Crystal & Space group & Case & Method & Remark & Result & lab value \\
\hline
Co2Cu & P4/mmm & - & revPBE & - & density of states within about 0.2 eV of the Fermi energy 1.419 states/eV per atom; average band velocity magnitude at E_F 2.408 10⁵ m/s; electron spin polarization in an energy window around E_F -79.61 %; largest on-site spin moment 1.790 Bohr magnetons & - \\
Nb7Mo & Pm-3 & - & PBEsol & - & density of states within about 0.2 eV of the Fermi energy 1.353 states/eV per atom & - \\
SnSi3C2Ge2 & Cm & - & PBE & - & density of states within about 0.2 eV of the Fermi energy 0.244 states/eV per atom & - \\
BaSrRu2O6 & P4/mmm & [110] axis strained uniaxially by +1% & PBE & - & density of states within about 0.2 eV of the Fermi energy 0.463 states/eV per atom; electron spin polarization in an energy window around E_F -3.55 %; largest on-site spin moment 1.009 Bohr magnetons; E(ε) − E(0) 0.812 meV atom⁻¹; uniaxial tensile stress (negative in compression) 2.100 GPa & - \\
Pd2AuIn & Fm-3m & at 10 GPa & PBE & - & density of states within about 0.2 eV of the Fermi energy 0.350 states/eV per atom; average band velocity magnitude at E_F 9.616 10⁵ m/s & - \\
AlB2-type ZrB2 & P6/mmm & - & r2SCAN & - & density of states within about 0.2 eV of the Fermi energy 0.100 states/eV per atom; Hill shear modulus 238.5 GPa; Hill Young's modulus E_H 539.3 GPa; C11 578.6 GPa; C12 55.03 GPa; C13 121.8 GPa & shear modulus = 220 GPa (ceramic), Young's modulus = 503 GPa (297 K), C11 = 567.8 GPa (single crystal, 300 K), C12 = 56.9 GPa (single crystal, 300 K), C13 = 121 GPa (hexagonal) \\
TaMoRhCo & Pmmm & under 7.5 GPa pressure & PBE & - & density of states within about 0.2 eV of the Fermi energy 0.858 states/eV per atom; average band velocity magnitude at E_F 4.845 10⁵ m/s & - \\
Ni2In3 & P-3m1 & +2% biaxial strain in (0001), no Poisson relaxation & r²SCAN+rVV10 & - & density of states within about 0.2 eV of the Fermi energy 0.357 states/eV per atom & - \\
Ge2TaSbTe5 & P3m1 & - & rev-vdW-DF2 & - & density of states within about 0.2 eV of the Fermi energy 0.605 states/eV per atom & - \\
Mn2NF & R-3m & - & PBEsol & not the ground state & density of states within about 0.2 eV of the Fermi energy 0.750 states/eV per atom; average band velocity magnitude at E_F 2.109 10⁵ m/s; electron spin polarization in an energy window around E_F -2.56 %; largest on-site spin moment 1.924 Bohr magnetons & - \\
IrPdGeSi & Pm & ε_biax = -2.4% in the (100) plane & revPBE & - & density of states within about 0.2 eV of the Fermi energy 0.231 states/eV per atom & - \\
Co2AgTi & P-6m2 & - & PBE & doubtful & density of states within about 0.2 eV of the Fermi energy 0.841 states/eV per atom & - \\
Ti4IrAg3 & P4/mmm & - & PBE & - & density of states within about 0.2 eV of the Fermi energy 1.288 states/eV per atom & - \\
Sn2Si3CGe4 & Imm2 & ε_biax = +2% in the (001) plane & PBEsol & - & density of states within about 0.2 eV of the Fermi energy 0.112 states/eV per atom; E(ε) − E(0) 6.419 meV atom⁻¹; mean biaxial stress (tension positive) 2.443 GPa & - \\
TaNbC2 & R-3m & [11-20] axis strained uniaxially by +1% & PBE & - & density of states within about 0.2 eV of the Fermi energy 0.340 states/eV per atom; average band velocity magnitude at E_F 7.527 10⁵ m/s; E(ε) − E(0) 1.826 meV atom⁻¹; uniaxial tensile stress (negative in compression) 5.050 GPa & - \\
LuPtSn & P-62m & - & PBEsol & - & density of states within about 0.2 eV of the Fermi energy 0.349 states/eV per atom & - \\
GeSb2SeTe3 & R3m & [0001] axis strained uniaxially by +2.4% & PBEsol & doubtful & density of states within about 0.2 eV of the Fermi energy 0.222 states/eV per atom & - \\
Y2AgGa & P4/mmm & under 6 GPa pressure & r2SCAN & - & density of states within about 0.2 eV of the Fermi energy 0.521 states/eV per atom & - \\
NbSSe & - & sheet & r2SCAN & - & density of states within about 0.2 eV of the Fermi energy 0.917 states/eV per atom & - \\
Al2MnNi & P4/mmm & - & LDA & - & density of states within about 0.2 eV of the Fermi energy 0.493 states/eV per atom; average band velocity magnitude at E_F 4.029 10⁵ m/s; electron spin polarization in an energy window around E_F -25.46 %; largest on-site spin moment 2.088 Bohr magnetons & - \\
Ti3Co3Ge2Si & P-62m & - & r2SCAN & - & density of states within about 0.2 eV of the Fermi energy 0.637 states/eV per atom; electron spin polarization in an energy window around E_F 14.37 %; largest on-site spin moment 0.389 Bohr magnetons & - \\
Ga2PCl & R-3m & - & r2SCAN & - & density of states within about 0.2 eV of the Fermi energy 0.313 states/eV per atom; average band velocity magnitude at E_F 7.133 10⁵ m/s & - \\
Ba2HfTiSe6 & P-3m1 & - & PBEsol & - & density of states within about 0.2 eV of the Fermi energy 0.291 states/eV per atom & - \\
TaWC & P3m1 & - & rev-vdW-DF2 & - & density of states within about 0.2 eV of the Fermi energy 0.328 states/eV per atom; average band velocity magnitude at E_F 6.682 10⁵ m/s & - \\
HfTaSe4 & - & sheet & r2SCAN & - & density of states within about 0.2 eV of the Fermi energy 0.327 states/eV per atom & - \\
MoVN2 & P4/mmm & at 2.5 GPa & LDA & - & density of states within about 0.2 eV of the Fermi energy 0.730 states/eV per atom & - \\
ScNi5 & P6/mmm & - & PBE & - & density of states within about 0.2 eV of the Fermi energy 0.983 states/eV per atom; electron spin polarization in an energy window around E_F -29.75 %; largest on-site spin moment 0.398 Bohr magnetons & - \\
hcp Ag & - & - & LDA & - & density of states within about 0.2 eV of the Fermi energy 0.285 states/eV per atom & - \\
MoH & P4_2/mmc & - & PBEsol & - & density of states within about 0.2 eV of the Fermi energy 0.543 states/eV per atom; average band velocity magnitude at E_F 5.001 10⁵ m/s & - \\
Co2GeSi & P2_1/m & - & optB88-vdW & - & density of states within about 0.2 eV of the Fermi energy 0.611 states/eV per atom; electron spin polarization in an energy window around E_F -23.13 %; largest on-site spin moment 0.328 Bohr magnetons & - \\
Ce2SbO2 & I4/mmm & on the lattice of Ce2BiO2 & SCAN & - & density of states within about 0.2 eV of the Fermi energy 1.054 states/eV per atom; electron spin polarization in an energy window around E_F 72.36 %; largest on-site spin moment 0.681 Bohr magnetons & - \\
K2ZrWO6 & P4/mmm & [110]–[001] shear strain: +3% & PBE & - & density of states within about 0.2 eV of the Fermi energy 0.092 states/eV per atom & - \\